| compound | space group | system | measured | theory | remark | result |
|---|---|---|---|---|---|---|
| Au | - | external pressure of 6 GPa | Au (Fm-3m) at ambient pressure: band gap = 0 eV (a metal, no gap) | DFT (PBEsol) | - | calculated VBM–CBM gap 0.00 eV |
| TaSiC$_{2}$ | No. 187 | - | - | PET-OMat-S (machine-learned potential) | - | formation energy 0.29 eV atom⁻¹ |
| zincblende SiGe | - | under biaxial strain of -0.5% in the (001) plane | - | DFT (PBEsol) | - | density ρ 3.963 g/cc; average distance from each atom to its closest neighbor 2.393 Å; smallest first-neighbour distance of germanium 2.393 Å; maximum first-shell Ge–neighbour separation r$_{max}$ 2.393 Å; strain along the (001) plane normal 0.379 % |
| delta-TiH$_{2}$ | No. 225 | (001) in-plane biaxial strain of +2%, no out-of-plane cell relaxation | - | DFT (r2SCAN) | - | average distance from each atom to its closest neighbor 1.933 Å; smallest first-neighbour distance of hydrogen 1.933 Å; maximum first-shell H–neighbour separation r$_{max}$ 1.933 Å |
| SrSi2 | R-3m | - | SrSi2 (SrSi2 type, P4332): bulk modulus = 50.3 GPa | PET-OMAD-S (machine-learned potential) | - | bulk elastic modulus 56 GPa |
| B2 ScAg | Pm-3m | - | - | DFT (r2SCAN) | - | bulk elastic modulus 89 GPa |
| La$_{4}$P$_{3}$Se | No. 221 | - | - | PET-OMAD-S (machine-learned potential) | - | formation energy -1.58 eV atom⁻¹ |
| B32 LiZn | - | - | - | DFT (PBEsol) | - | C$_{44}$ 52.23 GPa; Poisson's ratio ν$_{H}$ in the Hill approximation 0.241; speed of sound (longitudinal, polycrystalline) 4.534 km/s; aggregate shear-wave velocity V$_{S}$ 2.649 km/s; θ$_{D}$ from the mean sound velocity 363.6 K |
| B1 SrTe | - | - | - | WC | - | m$_{h}$* (harmonic average over directions) 0.328 m_0 |
| Ge | - | - | - | GFN1-xTB (tight binding) | - | electronic DOS in a window of about ±0.4 eV centered on the Fermi energy 0.060 states/eV per atom |
| cubic CdF$_{2}$ | - | under biaxial strain of -0.8% in the (001) plane | unstrained CdF2 (Fm-3m): smallest direct gap = 8.4 eV | MS2 | - | calculated direct gap E$_{g}$,dir 3.792 eV |
| Ti$_{2}$CN | No. 123 | - | Ti2CN (alloy, Fm-3m): Young's modulus = 430 GPa (sound velocity) | DFT (LDA) | - | electronic DOS in a window of about ±0.2 eV centered on the Fermi energy 0.301 states/eV per atom; average v$_{F}$ 6.176 10⁵ m/s; Voigt–Reuss–Hill shear modulus 222.9 GPa; aggregate Young's modulus Y (VRH) 536.9 GPa; C$_{11}$ 588.3 GPa; C$_{12}$ 188.9 GPa |
| AuCd intermetallic | No. 51 | keeping the MgCd lattice | - | DFT (PBEsol) | - | electronic DOS in a window of about ±0.4 eV centered on the Fermi energy 0.315 states/eV per atom |
| rocksalt CaS | No. 225 | - | smallest direct gap = 5.34 eV (NaCl structure, 2 K, at X) | GW (G₀W₀@PBE) | - | calculated direct gap E$_{g}$,dir 4.962 eV |
| rubidium oxide RbO$_{2}$ | No. 139 | - | a = 4.215, c = 7.004 Å (293 K, X-ray powder diffraction); RbO2 (tetragonal, I4/mmm): density = 3 g/cm³ (298 K) | DFT (PBEsol) | - | lattice constant a 4.072 Å; c-axis length 6.800 Å; density ρ 3.459 g/cc; average distance from each atom to its closest neighbor 1.798 Å |
| Li$_{2}$CaGeO$_{4}$ | No. 121 | - | - | DFT (PBEsol) | - | min. optical phonon freq. at Γ (imag. as negative) 182.7 cm-1; mean phonon thermal conductivity κ$_{ph}$ at a temperature of 300 K 6.994 W m⁻¹ K⁻¹; in-plane (⊥ c) lattice thermal conductivity at 300 K 8.008 W m⁻¹ K⁻¹; phonon thermal conductivity along the c-axis at 300 K 4.965 W m⁻¹ K⁻¹; isotropic average of the lattice thermal conductivity tensor at 300 K in the absence of isotopic disorder 7.122 W m⁻¹ K⁻¹ |
| Zn3S2Se | I-4m2 | - | - | DFT (PBEsol) | - | lattice constant a 3.856 Å; c-axis length 16.34 Å; density ρ 4.636 g/cc; average distance from each atom to its closest neighbor 2.347 Å |
| cubic BN | - | - | shear modulus = 409 GPa (cubic), Young's modulus = 900 GPa (cubic, polycrystal, sintered), C11 = 820 GPa, C12 = 190 GPa (cubic, 298 K), C44 = 480 GPa (cubic) | DFT (PBE) | - | m$_{h}$* (harmonic average over directions) 0.523 m_0; Voigt–Reuss–Hill shear modulus 381.6 GPa; aggregate Young's modulus Y (VRH) 852.8 GPa; C$_{11}$ 779.5 GPa; C$_{12}$ 167.5 GPa; C$_{44}$ 442.2 GPa |
| NaPF6 | Fm-3m | +4.5% biaxial strain in the (001) plane | - | DFT (r2SCAN) | doubtful | E(ε) − E(0) 8.520 meV atom⁻¹ |
| NiAs-type MgSe | No. 194 | - | - | SCAN | - | E − E$_{rocksalt}$ 9.68 meV atom⁻¹ |
| maldonite (Au$_{2}$Bi) | - | external pressure of 6 GPa | - | DFT (PBEsol) | without LO-TO splitting | ω$_{max}$(Γ) 210 cm-1 |
| Ga$_{2}$AlAs$_{2}$Sb | No. 119 | - | - | rSCAN | doubtful: it includes the strain energy of another functional's geometry | formation energy -0.42 eV atom⁻¹ |
| CsCl-type CsI | Pm-3m | - | volume = 47.62 Å³/atom (diffraction) | DFT (PBE) | - | atomic volume 47.6 Å³/atom |
| OsAl intermetallic | No. 221 | - | band gap = 0 eV (a metal, no gap) | vdW-DF-C09 | - | calculated VBM–CBM gap 0.00 eV |
| calcite-type AlBO$_{3}$ | - | - | volume = 7.91 Å³/atom (diffraction) | PET-OMAD-S (machine-learned potential) | - | atomic volume 7.9 Å³/atom |
| titanium scandium nitride Ti$_{2}$ScN | No. 194 | - | - | DFT (PBEsol) | - | min. optical phonon freq. at Γ (imag. as negative) 58.56 cm-1; e-ph resistivity at 300 K (I ∥ ab) 77.14 μΩ·cm; phonon resistivity ρ$_{ph}$ parallel to c at T = 300 K 69.19 μΩ·cm; electron-phonon coupling strength λ 0.648; electron mean free path (EMFP) at 300 K 2.245 nm |
| CaMg2N2 | P-3m1 | -2.4% biaxial strain in the (0001) plane | unstrained CaMg2N2 (trigonal P-3m1): band gap = 3.2 eV (powder, 300 K, diffuse reflectance) | GW (G₀W₀@PBE) | - | calculated VBM–CBM gap 3.29 eV |
| sphalerite (ZnS) | - | -1% uniaxial strain parallel to [110] | unstrained ZnS (F-43m): volume = 19.78 Å³/atom (diffraction) | DFT (PBEsol) | - | atomic volume 19.1 Å³/atom |
| calcium mercury oxide CaHgO$_{2}$ | No. 166 | - | - | PET-OMat-S (machine-learned potential) | - | atomic volume 18.0 Å³/atom |
| Ti$_{2}$RuAl intermetallic | No. 123 | - | - | DFT (LDA) | - | electronic DOS in a window of about ±0.2 eV centered on the Fermi energy 0.941 states/eV per atom; average v$_{F}$ 2.300 10⁵ m/s |
| alpha-Ti | P63/mmc | -2.4% biaxial strain in the (0001) plane, other dimensions held | - | SevenNet-l3i5 (machine-learned potential) | - | min. optical phonon freq. at Γ (imag. as negative) 88.64 cm-1 |
| Ti2AlC MAX phase | P63/mmc | at 10 GPa | Ti2AlC (P63/mmc) at ambient pressure: resistivity = 23 μΩ cm (300 K) | DFT (PBEsol) | - | ρ(300 K) 9.7 μΩ·cm |